{"formula": "hexagonal MgIrB", "sg": "P6₂22", "xc": "r2SCAN meta-GGA", "calculated VBM–CBM gap [eV]": 0.00}
{"formula": "tetragonal GeSiS₄", "sg": "P-4m2", "xc": "r²SCAN+rVV10", "calculated VBM–CBM gap [eV]": 1.74}
{"formula": "cubic AlN", "sg": "F-43m", "experiment": "band gap 5.34 eV (zinc blende, indirect)", "xc": "HSE06 hybrid DFT", "calculated VBM–CBM gap [eV]": 4.55}
{"formula": "orthorhombic RuSn₂", "sg": "Cmce", "xc": "HSE06 hybrid DFT", "calculated VBM–CBM gap [eV]": 0.00}
{"formula": "orthorhombic CsSmSiS₄", "sg": "P2₁2₁2₁", "xc": "HSEsol", "remark": "4f levels left out", "calculated VBM–CBM gap [eV]": 3.76}
{"formula": "tetragonal Zn₂OSe", "sg": "I-42d", "xc": "HSE06 hybrid DFT", "calculated VBM–CBM gap [eV]": 1.83}
{"formula": "tetragonal NaBiW₂O₈", "sg": "I-4", "experiment": "NaBiW2O8 (alloy, I41/a): band gap 3.6 eV (10 K, optical transmission)", "xc": "r²SCAN+rVV10", "calculated VBM–CBM gap [eV]": 3.36}
{"formula": "monoclinic SnW₂O₈", "sg": "P2/c", "xc": "DD-r²SCANH with spin-orbit coupling", "calculated VBM–CBM gap [eV]": 5.20}
{"formula": "anti-Ruddlesden-Popper Sr₄Sb₂O", "xc": "r²SCANh", "calculated VBM–CBM gap [eV]": 1.76}
{"formula": "GeSiC2", "sg": "P-4m2", "xc": "HSE06 hybrid DFT", "calculated VBM–CBM gap [eV]": 2.29}
{"formula": "Co4Sn3Ge3Te6", "sg": "R-3", "xc": "HSE06 hybrid DFT", "calculated VBM–CBM gap [eV]": 1.08}
{"formula": "cubic KBaYMoO₆", "sg": "F-43m", "xc": "HSE06 hybrid DFT", "calculated VBM–CBM gap [eV]": 3.17}